molybdenum trioxide-II, 2D slab, 1 layer / HSE06@PBE / computed band gap 3.2 eV; vs expt.: bulk MoO3 (Pnma): optical gap = 3.05 eV (direct edge, optical spectra)
monoclinic Pt3 S1 Se5 (space group Cm, #8) / r²SCAN+rVV10 / computed band gap 0.0 eV
(110) tetragonal Ba1 Ca8 Sr1 surface (space group P4/m, #83), 18.6 Å film / r²SCAN / computed band gap 0.0 eV
alpha-tin selenide, 2D slab, 1 layer / HSEsol / computed band gap 1.4 eV; vs expt.: SnSe (alpha phase, Pnma): band gap = 1.4 eV (few layers, film, 6 layers, 4.2 K, scanning tunneling spectroscopy)
(110) orthorhombic Cs1 K1 Te3 surface (space group Cmc2₁, #36), 13.9 Å film / HSE06@PBE / computed band gap 1.2 eV
monoclinic S5 Te1 W3 (space group Cm, #8), 2D slab, 2 layers / HSE06@PBE / computed band gap 1.5 eV
(010) orthorhombic Hf1 S3 Sn1 surface (space group Pnma, #62), 3.7 Å film / HSE06@PBE / computed band gap 3.0 eV
YInSc2Al2N6 (space group C2) / B3LYP / computed band gap 3.1 eV
Al2 Cu3, (001) slab, about 8 Å thick ({210} on the underlying cubic axes), with Sn for the outermost Al / LDA (VWN) / computed band gap 0.0 eV
(101̄0) hcp cadmium surface (space group P6₃/mmc, #194), 10.2 Å film / r²SCAN+rVV10 / computed band gap 0.0 eV; vs expt.: bulk Cd (P63/mmc): band gap = 0 eV (a metal, no gap)
rhombohedral Br6 Ge1 Zn1 (space group R3, #146), 2D slab, 3 layers / HSE06@PBE / computed band gap 2.4 eV
trigonal In4 S2 Se1 Te1 (space group P3m1, #156) / GW (G0W0@PBE) / computed band gap 0.6 eV